{"formula": "ScZrGa₂Ge₂", "sg": "Amm2", "case": "neutral missing scandium atom (VSc), 36-atom simulation cell, with respect to the elemental phases", "xc": "r²SCAN", "ΔEf [eV]": 2.77}
{"formula": "Bi2Sb2STe5", "sg": "Pm", "case": "sheet, 3 layers", "xc": "HSE06@PBE", "computed energy band gap [eV]": 0.60}
{"formula": "ramsdellite MnO2", "sg": "Pnma", "case": "(001) surface, 9.3 Å film", "experiment": "MnO2 (β, P42/mnm): electron affinity 5.29 eV (pyrolytic, high vacuum after heat treatment)", "xc": "PW91", "remark": "not the ground state", "electron affinity χ [eV]": 5.96}
{"formula": "BC8 carbon(001) slab", "case": "hydrogen-terminated film, 4.5 Å thick", "experiment": "C (Fd-3m): smallest direct gap 7.06 eV (extrapolated to 0 K, by spectroscopic ellipsometry, on type IIa diamond, or 7.14 eV by another analysis of the spectra)", "xc": "r²SCAN", "computed smallest direct gap [eV]": 3.306}
{"formula": "gallium selenide(101̄0) slab", "sg": "P6₃/mmc", "case": "d_slab = 6.5 Å", "xc": "revPBE+D3(BJ)", "density of electronic states g(E) within roughly 0.2 eV on either side of the Fermi level [states/eV per atom]": 0.386}
{"formula": "ordered Mg₀.₅Zn₀.₅O", "sg": "R3m", "experiment": "Mg0.5Zn0.5O (alloy): band gap 4.5 eV (film)", "xc": "PBE", "computed largest spacing between adjacent energy levels near the Fermi level [eV]": 1.672, "computed ε(lowest unoccupied) − ε(highest occupied) [eV]": 1.672}
{"formula": "Ge2BiSbTe4Se", "sg": "Cm", "xc": "LDA", "E_form [eV per atom]": -0.07}
{"formula": "ZrWSi", "sg": "P6̄2m", "xc": "PBE", "density of electronic states g(E) within roughly 0.4 eV on either side of the Fermi level [states/eV per atom]": 0.821}